First-principles data

## ordered LaCl₁.₅Br₁.₅ (space group Pm), strained +5.4% in shear between [010] and [001]
WC results
calculated bandgap energy: 3.24 eV

## ZrMoN₂ (space group P3̄m1)
PBEsol results
remark: without LO-TO splitting
ω_max(Γ): 572 cm^-1

## Na₂NbAsO₆ (space group R32)
PBEsol results
V/N: 14.0 Å^3/atom

## ordered WS₀.₅Se₁.₅ (space group P3̄m1)
PBE+D3(BJ) results
lattice parameter along the a axis: 3.248 angstrom
lattice parameter c: 25.27 angstrom
crystal density: 9.162 g/cc
avg. NN distance rNN: 2.494 angstrom

## 4H-ZnS (space group P6₃mc), strained +1.5% in shear between [112̄0] and [11̄00]
PBEsol results
total energy per atom referenced to zero strain: 0.453 meV atom⁻¹
τ_shear: 0.506 GPa

## Pd3ZnO4 (space group Pm-3n)
r2SCAN results
enthalpy of formation: -0.69 eV atom⁻¹

## ordered Ga₀.₆Al₀.₄P₀.₈As₀.₂ (space group Cm), +3% [001] uniaxial strain
GLLB-SC results
hole effective mass mh* harmonically averaged over directions: 0.294 m₀

## Ni₃In₃Sb₂ (space group Pmm2)
PBE results
calculated bandgap energy: 0.00 eV

## LaLuAl₂O₆ (space group Imm2)
PBEsol+D3(BJ) results
remark: doubtful: it includes the strain energy of another functional's geometry
enthalpy of formation: -3.41 eV atom⁻¹

## ordered In₀.₅Sc₀.₅N (space group Cm), using the InGaN₂ cell parameters
PBE results
electron band mass: 0.36 m₀

## cubic SrTiO3 (space group Pm-3m), +2% biaxial strain in the (110) plane
PBE results
softest optical mode frequency at q = 0 (negative if unstable): -219.4 cm^-1
⟨ε∞⟩: 6.413
long-wavelength refractive index n∞ averaged over polarisation directions: 2.532
observed: unstrained SrTiO3 (Pm-3m): electronic permittivity 6.2 (square of refractive index), refractive index 2.41 (visible light)

## ScSb₃Se₂Te₄, two-dimensional (2D) nanosheet, uniaxial strain εyy = +4.8%, y in-plane and ⊥ shortest lattice vector
HSE06 results
remark: doubtful
ionization energy: 5.27 eV

## VNi₃GeSi₃ (space group Pm)
LAK results
remark: doubtful: it includes the strain energy of another functional's geometry
enthalpy of formation: -0.19 eV atom⁻¹

## Sn2GeSiO8 (space group Pmmm), -1% biaxial strain in the (100) plane
PBE results
electron band mass: 0.20 m₀

## BaGa₂H₂ (space group P3̄m1), -1.5% [0001] uniaxial strain
PBEsol results
V/N: 16.7 Å^3/atom
observed: unstrained BaGa2H2 (P-3m1): volume 17.40 Å³/atom (diffraction)

## ordered In₀.₇₅Ga₀.₂₅P (space group P4̄3m)
PBEsol results
electron band mass: 0.06 m₀